Simulation summary

Q: What does PBEsol give for YGe2NbO8 [I-4]?
A: The elastic stiffness constant C33 is 275.7 GPa, the elastic stiffness constant C44 is 58.24 GPa, the ν (Hill average) is 0.334, the v_L (polycrystal) is 7.175 km/s, the isotropic aggregate V_S is 3.584 km/s and the θ_D from elastic constants is 546.0 K.

Task: estimate the rVV10 result for boron tribromide [P63/m] (under 3 GPa).
Answer: volume per atom 24.9 A^3/atom
As measured, BBr3 (P63/m) at ambient pressure has a volume of 30.65 Å³/atom (diffraction).

Q: What does HSEsol give for InAl2P2As [I-4m2]?
A: The calculated lowest direct bandgap is 2.420 eV.

Task: estimate the r2SCAN result for Al2TeSe4 [I4/m] (biaxial ε_∥ = +2%, (001) plane).
Answer: perpendicular strain ε_⊥ along the (001) normal -0.567 %

Task: estimate the PBEsol result for TiTaGe [Pmmn].
Answer: v_L (polycrystal) 4.932 km/s, isotropic aggregate V_S 2.484 km/s and θ_D from elastic constants 324.8 K

Q: What does DD-r2SCANH give for aluminum arsenide ((111) in-plane biaxial strain of +1%, no out-of-plane cell relaxation)?
A: The calculated lowest direct bandgap is 2.901 eV.
As measured, unstrained AlAs (zincblende, F-43m) has a smallest direct gap of 3.14 eV (300 K, transmission).

Q: What does r2SCAN give for LiZrBi [P4/nmm] (in the ScZrBi lattice) (remark: without LO-TO splitting)?
A: The ω_max(Γ) is 239 cm⁻¹.

Task: estimate the MACE-MPA-0 (machine-learned potential) result for Ti3WCN [Imm2].
Answer: E_form -0.77 eV per atom